First-principles data

Calculations on TiAl2 in P-3m1 with PET-OMat-S (machine-learned potential) yield a volume of 17 Å³/atom. In the lab, TiAl2 (Cmmm) shows a volume of 16.09 Å³/atom (diffraction).
With DFT (PBEsol), we obtain for scheelite-type hafnium orthosilicate a volume of 10 Å³/atom. In experiments on HfSiO4 (I41/amd), the volume is 10.73 Å³/atom (diffraction).
With GLLB-SC, we obtain for cesium hexachloroplumbate(IV) (Cs2PbCl6) in Fm-3m, #225 (+2.4% (001) biaxial strain) a theoretical band gap of 3.0 eV.
Calculations on zinc-blende CdTe in F-43m (+1% biaxial strain in the (001) plane) with DFT (PBEsol) yield a volume of 35 Å³/atom. When unstrained CdTe (F-43m) is measured, the volume is 34.01 Å³/atom (diffraction).
With DFT-LDA, we obtain for MgZnSSe in P3m1 an electron effective mass of 0.16 m_e.
Calculations on the Pt-In compound PtIn2 in Fm-3m, #225 with SevenNet-0 (machine-learned potential) yield a volume of 23 Å³/atom. Experiment gives PtIn2 (Fm-3m) a volume of 21.48 Å³/atom (diffraction).
With DFT (PBEsol), we obtain for cubic aluminium phosphide a theoretical smallest direct gap of 3.132 eV. Measurements on it find a smallest direct gap of 3.62 eV (zincblende, 300 K, excitonic gap, photoluminescence).
Calculations on HfN3SiZr in I4mm, #107 with DFT (PBEsol) yield a lowest optical phonon at the zone centre (negative if imaginary) of -377.6 cm⁻¹.
With RPBE, we obtain for InAl2P3 (indium aluminum phosphide) in I-4m2, #119 a theoretical band gap of 1.7 eV.
Calculations on B1 lithium chloride with DFT (PBE) yield a hole mass (harmonic mean over directions) of 1.187 m_e.
With HSE06@PBE, we obtain for magnesium germanium nitride (MgGeN2) in R-3m, #166 (+1.6% axial strain in the [0001] direction) a theoretical smallest direct gap of 4.004 eV. In experiments on MgGeN2 (Pna21), the band gap is 4.28 eV (film, optical transmittance).
With DFT (PBEsol), we obtain for Ga3PSb2 in Imm2, #44 a shear modulus (Hill average) of 36.67 GPa, a Young's modulus (Hill average) of 91.53 GPa, a Poisson's ratio (Hill average) of 0.248, a Vickers hardness (empirical estimate) of 5.537 GPa, a longitudinal speed of sound in a polycrystal of 4.557 km/s and a transverse speed of sound in a polycrystal of 2.638 km/s.
With DFT-LDA, we obtain for the Ag-Cu-Al compound Ag2CuAl in I-4m2, #119 a volume of 14 Å³/atom.
With DFT (r2SCAN), we obtain for B2 YZn in Pm-3m (+2% biaxial strain in the (001) plane) a volume of 23 Å³/atom. In the lab, unstrained YZn (Pm-3m) shows a volume of 22.90 Å³/atom (diffraction).
With DFT-LDA, we obtain for MgCuO2 in R3m a density of states within about 0.2 eV of the Fermi level of 0.721 states/eV per atom and a mean Fermi velocity of 2.006 10⁵ m/s.
Calculations on fluorite-type silicon dioxide with MACE-MPA-0 (machine-learned potential) yield an energy relative to the rutile structure of 953.0 meV/atom.
With DFT (r2SCAN), we obtain for VZn3 in Pm-3m a density of states within about 0.2 eV of the Fermi level of 0.459 states/eV per atom and a mean Fermi velocity of 3.887 10⁵ m/s.
Calculations on cuprite (copper(I) oxide) with hybrid DFT (HSE06) yield a theoretical smallest direct gap of 1.763 eV. In the lab, Cu2O (Pn-3m) shows a band gap of 2.17 eV (cuprite).
Calculations on zinc-blende gallium antimonide in F-43m, #216 (+2% (001) biaxial strain) with DFT (r2SCAN) yield a volume of 30 Å³/atom.
Calculations on boron phosphide (BP) in P6_3/mmc, #194 with DFT (PBEsol) yield a lowest optical phonon at the zone centre (negative if imaginary) of -370.0 cm⁻¹.
With SCAN, we obtain for face-centered cubic elemental silver a density of states within about 0.4 eV of the Fermi level of 0.269 states/eV per atom.
With DFT (PBEsol), we obtain for magnesite (magnesium carbonate) in R-3c, #167 an electron effective mass of 1.18 m_e.
With revPBE, we obtain for Ta2AlB6 in R-3m (remark: doubtful: it includes the strain energy of another functional's geometry) an energy of mixing from AlB2 and TaB2 in the P6/mmm structure of -5.477 meV/atom.
With DFT (PBEsol), we obtain for Heusler InMgNi2 a bulk modulus of 122 GPa.